First-principles data

## Mg₂Ta₂IBr₇ (#8)
LDA results
density of states N(E) averaged over approximately EF ± 0.4 eV: 0.405 states/eV per atom

## In2Ga2NAs3 (Cm)
r2SCAN results
nearest-neighbor distance averaged over Ga atoms: 1.977 Å
nearest-neighbor distance averaged over In atoms: 2.436 Å

## Li₂ZnGeS₄ (#121), same cell size and shape as Li₂ZnGeSe₄
r2SCAN results
mean nearest-neighbour (NN) spacing: 2.374 Å
average S-site bond length (4 nearest neighbors): 2.471 Å

## Rb4AuBr3 (Cmmm)
GAM results
theoretical minimum direct band gap: 3.077 eV

## MgMnGe (#129)
r2SCAN results
volume per atom: 17.6 Å3/atom
observed: volume = 17.14 Å³/atom (diffraction)

## Sr₃ZnN (#221)
r2SCAN results
formation energy: -0.40 eV atom⁻¹

## SnGe₅C₂ (#160), +1.5% equibiaxial strain in (0001)
r2SCAN results
density of states N(E) averaged over approximately EF ± 0.2 eV: 0.061 states/eV per atom
E_strain: 4.607 meV per atom
⟨σ∥⟩ (tension positive): 2.548 GPa

## RuGa2Al6 (P-62m)
PET-OMat-S (machine-learned potential) results
lowest ω_opt(Γ) (< 0 if imaginary): 99.82 cm⁻¹

## BiAuOSe (Cmme), on the lattice of YAuOSe
HSE06 results
theoretical band-gap energy: 0.27 eV

## Y₆Zn₂AlIn₃ (#107)
PET-MAD-S 1.6 (machine-learned potential) results
formation energy: -0.53 eV atom⁻¹

## SrCaO₂ (#141), -1.5% [110] uniaxial strain
r2SCAN+D3(BJ)-ATM results
lowest ω_opt(Γ) (< 0 if imaginary): 139.2 cm⁻¹
average high-frequency dielectric constant: 3.535
long-wavelength index of refraction (isotropic average): 1.880

## SrCa2Ga (P4mm)
optPBE-vdW results
density of states N(E) averaged over approximately EF ± 0.2 eV: 0.848 states/eV per atom
Fermi-surface average of vF: 3.396 10⁵ m/s

## CdSnS₂ (#186)
TASK results
CBM effective mass: 0.37 m_e

## B2 RuGa
PET-OMAD-S (machine-learned potential) results
VRH Poisson's ratio: 0.310
longitudinal acoustic velocity (polycrystalline average): 5.537 km/s
polycrystalline transverse sound velocity: 2.903 km/s
Debye characteristic temperature from elastic data: 407.6 K

## Sr₂PtCoSi₂ (#115)
r2SCAN+rVV10 results
density of states N(E) averaged over approximately EF ± 0.2 eV: 0.403 states/eV per atom

## InGaSSe (#8), -0.75% equibiaxial strain in (001)
r2SCAN-L results
theoretical minimum direct band gap: 1.872 eV